Li2AlRhO4 (lithium aluminum rhodium oxide) [C2/m]
functional: r2SCAN meta-GGA
formation energy: -2.19 eV per atom

Li2MgTl intermetallic [F-43m]
functional: r2SCAN meta-GGA
volume: 19.6 Å³ per atom
measured: Li2MgTl (Fm-3m): volume 19.68 Å³/atom (diffraction)

Na2Co(SeO4)2·2H2O [P-1]
functional: r2SCAN+U
spin polarisation of a current along its best direction: 0.0 %
largest altermagnetic splitting: 0.00 eV
mean altermagnetic splitting: 0.000 eV

Na3BO3 [Cmc2_1]
functional: HSE06 hybrid DFT
calculated least direct gap: 5.29 eV

KFePO4 [Pmn2_1]
functional: r2SCAN+U+rVV10
net magnetic moment: 0.00 μB per atom

K4PbO4 (potassium lead oxide) [P-1]
functional: DFT (PBE)
formation energy: -1.21 eV per atom

U5Si3C [P6_3/mcm], spin-paired calculation
functional: r2SCAN meta-GGA
density: 12.89 g/cm³
cohesive energy: 5.65 eV/atom
states at Fermi level: 1.62 per eV per atom

FeF3 (iron fluoride) [P6_322], transition: Néel
functional: r2SCAN+U fit to orders, mean field
mean-field Néel temperature by the fit to orders: 458 K